Computed values

Calculations on Al2CaHfO6 (Pnnm) with r²SCAN yield a calculated band gap of 4.44 eV. Calculations on ordered Ga0.5Al0.5TaO4 (I-4) with r²SCAN yield a density of 8.30 g/cm³ and a cohesive energy of 6.66 eV/atom. With diffusion Monte Carlo on cohesion (with LDA's fixed nodes, against r2SCAN), we obtain for BaI8Na6 (Fm-3m) a correction by diffusion Monte Carlo to the cohesive energy of 0.12 eV per atom. With r²SCAN, we obtain for MnMo3(311) surface (Fm-3m) a surface energy of 2.74 J/m2. Calculations on K3Mn4O17Ta3 (P3m1) with r²SCAN yield a largest atomic moment of 2.46 μB, a magnetisation of 0.00 T and a lead of parallel spins over the best other order of -12 meV per magnetic atom. Calculations on ordered Na0.5Li1.5TlBi (P-3m1) with r2SCAN+rVV10 yield a volume of 24.0 Å³/atom. With r2SCAN+rVV10, we obtain for O9P2Sn4 (I-42m) a formation energy of -1.83 eV/atom. With r2SCAN+rVV10, we obtain for F6ScY (Pmn21) a density of 4.59 g/cm³, an energy above competing phases of 8 meV/atom and a cohesive energy of 6.14 eV/atom. With r²SCAN, we obtain for the (131) surface of Ca2Sc2O5 (Cmcm) a surface energy of 1.16 J/m2. Calculations on Co2CrGe (Fm-3m) with r2SCAN+rVV10 yield a shear modulus of 102 GPa and a Young's modulus of 266 GPa. With r2SCAN+rVV10, we obtain for MgRu2Te5 (I4/mcm) a formation energy of -0.22 eV/atom. Calculations on As4Co3CuTa (P4/nmm) with r2SCAN+rVV10 yield a magnetic moment of 0.01 μB/atom. Calculations on Pt5Rh3Zn4 (P4/mmm) (reaction: release_Zn) with the RPA on a reaction (on r2SCAN's orbitals) yield an energy to give off solid Zn by the RPA of 0.98 eV per Zn atom. With r²SCAN, we obtain for C6PbSi2Ti9 (P63/mcm) a magnetic moment of 0.00 μB/atom. Calculations on FeNiP (P-62m) with r²SCAN (remark: the crystal is unstable) yield an energy given off on taking up solid S of 1.02 eV per S atom. With r2SCAN+D4, we obtain for AsBi2S2 (C2/m) a volume of 25.9 Å³/atom. With HSE06, we obtain for Mn3O6W (R-3) a volume of 11.9 Å³/atom. When it is measured, the volume is 11.96 Å³/atom (diffraction). With r²SCAN, we obtain for silicon tetraiodide (SiI4) (Pbcn) a density of 3.77 g/cm³, an energy above competing phases of 5 meV/atom and a cohesive energy of 2.37 eV/atom. Experiment gives SiI4 (Pa-3) a density of 4.2 g/cm³ and a cohesive energy of 2.18 eV per atom (heats of formation). With r2SCAN+rVV10, we obtain for Al2SnAs2 (Pmn21) a formation energy of -0.41 eV/atom. With HSE06 with spin-orbit coupling, we obtain for orthorhombic palladium disulfide a calculated band gap of 0.81 eV. Measurements on it find a band gap of 0.7 eV. With r²SCAN, we obtain for KO3W (Pm-3m) a formation energy of -2.33 eV/atom. Calculations on N4Sn2TaY (P3m1) with r2SCAN+rVV10 (remark: the magnetic order is undecided) yield a largest atomic moment of 0.09 μB, a magnetisation of 0.03 T and a size of the spin polarisation at Fermi level of 44 %. With HSE06, we obtain for strontium carbide (SrC2) (Pa-3) a calculated least direct gap of 4.84 eV. Calculations on potassium dimolybdate (K2Mo2O7) (C2/c) with HSE06 yield a calculated band gap of 5.64 eV.